DFT results

Q: What does SevenNet-l3i5+D3(BJ) (machine-learned potential) give for 1T-Gd2CCl2?
A: The V/N is 22 Å3/atom.
Measurements on it find a volume of 23.20 Å³/atom (diffraction).

Q: What does r2SCAN meta-GGA give for orthorhombic ordered ZnSnS0.5SeTe0.5 (Pmm2)?
A: The V/N is 24 Å3/atom.